PBEsol+D3(BJ) gives Rb (Im-3m) a mean density of states in a window of roughly ±0.2 eV centred on E$_{F}$ of 0.875 states/eV per atom and an average Fermi velocity of 7.220 10⁵ m/s.
r2SCAN meta-GGA gives NbTa2 (P-3m1) a mean density of states in a window of roughly ±0.2 eV centred on E$_{F}$ of 1.252 states/eV per atom, an average Fermi velocity of 3.966 10⁵ m/s, a G$_{H}$ of 58.99 GPa, a modulus of elasticity (Hill average) of 160.7 GPa, an elastic constant C$_{11}$ of 271.4 GPa and an elastic constant C$_{12}$ of 161.8 GPa.
GGA-PBE predicts that BaB2H2 (P-3m1) has a mean density of states in a window of roughly ±0.2 eV centred on E$_{F}$ of 0.045 states/eV per atom.
r2SCAN meta-GGA predicts that cubic NbC (-0.8% biaxial strain in the (001) plane) has a mean density of states in a window of roughly ±0.2 eV centred on E$_{F}$ of 0.348 states/eV per atom, an average Fermi velocity of 8.517 10⁵ m/s, a Drude plasma energy ħω_p averaged over directions of 7.732 eV, a Drude ħω_p (ab-plane component) of 7.768 eV, an ω$_{p}$ ∥ c of 7.659 eV and a direction-averaged ρλ of 7.105 10⁻¹⁶ Ω m².
r2SCAN meta-GGA gives B2 YRh (Pm-3m) a mean density of states in a window of roughly ±0.2 eV centred on E$_{F}$ of 0.496 states/eV per atom, an average Fermi velocity of 5.244 10⁵ m/s and a direction-averaged ρλ of 14.44 10⁻¹⁶ Ω m².
r²SCAN+SOC gives titanium tungsten carbide (TiWC) (P3m1) a mean density of states in a window of roughly ±0.2 eV centred on E$_{F}$ of 0.230 states/eV per atom and an average Fermi velocity of 2.266 10⁵ m/s.
vdW-DF-cx predicts that fluorite-type CoSi$_{2}$ (at 5 GPa) has a mean density of states in a window of roughly ±0.2 eV centred on E$_{F}$ of 0.338 states/eV per atom and an average Fermi velocity of 7.548 10⁵ m/s.
r2SCAN meta-GGA predicts that fcc Ir (Fm-3m) (at 4 GPa) has a mean density of states in a window of roughly ±0.2 eV centred on E$_{F}$ of 0.879 states/eV per atom and an average Fermi velocity of 8.183 10⁵ m/s.
GGA-PBEsol predicts that hafnium vanadium nitride (Hf$_{2}$VN$_{3}$) (P-3m1) (on the lattice of Hf2ZrN3) has a mean density of states in a window of roughly ±0.2 eV centred on E$_{F}$ of 0.530 states/eV per atom, a Drude plasma energy ħω_p averaged over directions of 5.454 eV, a Drude ħω_p (ab-plane component) of 5.565 eV, an ω$_{p}$ ∥ c of 5.224 eV, a direction-averaged ρλ of 8.837 10⁻¹⁶ Ω m² and a ρλ figure of merit for basal-plane transport of 7.957 10⁻¹⁶ Ω m².
GGA-PBEsol predicts that CaScGeH (P-6m2) has a mean density of states in a window of roughly ±0.2 eV centred on E$_{F}$ of 0.129 states/eV per atom, a G$_{H}$ of 26.48 GPa, a modulus of elasticity (Hill average) of 69.04 GPa, a polycrystalline Poisson's ratio ν (Hill average) of 0.304, a longitudinal acoustic velocity (polycrystalline average) of 5.176 km/s and a polycrystalline transverse sound velocity of 2.748 km/s.
GGA-PBEsol gives AuAg2In (P-3m1) a mean density of states in a window of roughly ±0.2 eV centred on E$_{F}$ of 0.298 states/eV per atom, an average Fermi velocity of 10.38 10⁵ m/s, a G$_{H}$ of 19.89 GPa, a modulus of elasticity (Hill average) of 56.07 GPa, an elastic constant C$_{11}$ of 118.4 GPa and an elastic constant C$_{12}$ of 94.08 GPa.
GGA-PBEsol predicts that calcium tin germanide (CaSn$_{2}$Ge$_{2}$) (P-3m1) has a mean density of states in a window of roughly ±0.2 eV centred on E$_{F}$ of 0.278 states/eV per atom, a Drude plasma energy ħω_p averaged over directions of 4.248 eV, a Drude ħω_p (ab-plane component) of 4.753 eV, an ω$_{p}$ ∥ c of 2.992 eV, a direction-averaged ρλ of 22.59 10⁻¹⁶ Ω m² and a ρλ figure of merit for basal-plane transport of 19.11 10⁻¹⁶ Ω m².
DFT-LDA predicts that tin germanide (Sn$_{2}$Ge) (Fm-3m) has a mean density of states in a window of roughly ±0.2 eV centred on E$_{F}$ of 0.393 states/eV per atom and an average Fermi velocity of 9.368 10⁵ m/s.
GGA-PBE gives rock-salt LaP (Fm-3m) (-0.75% uniaxial strain along [001]) a mean density of states in a window of roughly ±0.2 eV centred on E$_{F}$ of 0.104 states/eV per atom.
TPSS predicts that ordered Hf$_{0.25}$Zr$_{0.25}$Ti$_{0.5}$N (P4/mmm) has a mean density of states in a window of roughly ±0.2 eV centred on E$_{F}$ of 0.411 states/eV per atom.
r2SCAN meta-GGA gives C15 TaBe$_{2}$ a mean density of states in a window of roughly ±0.2 eV centred on E$_{F}$ of 0.522 states/eV per atom, a Drude plasma energy ħω_p averaged over directions of 3.472 eV and a direction-averaged ρλ of 16.52 10⁻¹⁶ Ω m².
r2SCAN meta-GGA predicts that HfZrC2 (I41/amd) has a mean density of states in a window of roughly ±0.2 eV centred on E$_{F}$ of 0.123 states/eV per atom.
r2SCAN meta-GGA predicts that AuCuSn2 (P-3m1) has a mean density of states in a window of roughly ±0.2 eV centred on E$_{F}$ of 0.307 states/eV per atom, an average Fermi velocity of 11.83 10⁵ m/s, a G$_{H}$ of 32.14 GPa, a modulus of elasticity (Hill average) of 86.12 GPa, an elastic constant C$_{11}$ of 121.1 GPa and an elastic constant C$_{12}$ of 79.29 GPa.
GGA-PBEsol predicts that hcp Cd (P6$_{3}$/mmc) (+4.5% shear strain between [0001] and [11-20]) has a mean density of states in a window of roughly ±0.2 eV centred on E$_{F}$ of 0.250 states/eV per atom, an average Fermi velocity of 12.93 10⁵ m/s, a Drude plasma energy ħω_p averaged over directions of 8.216 eV, a direction-averaged ρλ of 10.82 10⁻¹⁶ Ω m², a strain energy per atom of 1.590 meV per atom and a shear stress σ$_{s}$ of 0.598 GPa.
GGA-PBEsol predicts that half-Heusler MgAuSn (F-43m) has a mean density of states in a window of roughly ±0.2 eV centred on E$_{F}$ of 0.340 states/eV per atom, an average Fermi velocity of 10.11 10⁵ m/s, a G$_{H}$ of 30.58 GPa, a modulus of elasticity (Hill average) of 81.13 GPa, an elastic constant C$_{11}$ of 111.4 GPa and an elastic constant C$_{12}$ of 61.31 GPa.
BLYP predicts that A15 Mo$_{3}$Ge (remark: doubtful) has a mean density of states in a window of roughly ±0.2 eV centred on E$_{F}$ of 0.579 states/eV per atom.
DFT-LDA predicts that maldonite (Au$_{2}$Bi) (at 2 GPa) has a mean density of states in a window of roughly ±0.2 eV centred on E$_{F}$ of 0.223 states/eV per atom.
GGA-PBEsol predicts that WC-type NbN (+1% uniaxial strain along [11-20]) has a mean density of states in a window of roughly ±0.2 eV centred on E$_{F}$ of 0.119 states/eV per atom, a Drude plasma energy ħω_p averaged over directions of 1.687 eV, a direction-averaged ρλ of 56.18 10⁻¹⁶ Ω m², a strain energy per atom of 1.729 meV per atom and a uniaxial stress (+ tensile, − compressive) of 5.096 GPa. In the lab, NbN (Fm-3m) shows a plasma energy of 7.17 eV (film, 295 K, Drude-Lorentz fit to published optical spectra).
r2SCAN meta-GGA gives TaTiNbN3 (I4mm) (on the lattice of HfTiNbN3) a mean density of states in a window of roughly ±0.2 eV centred on E$_{F}$ of 0.447 states/eV per atom, a Drude plasma energy ħω_p averaged over directions of 8.363 eV, a Drude ħω_p (ab-plane component) of 9.187 eV, an ω$_{p}$ ∥ c of 6.405 eV, a direction-averaged ρλ of 5.820 10⁻¹⁶ Ω m² and a ρλ figure of merit for basal-plane transport of 4.936 10⁻¹⁶ Ω m².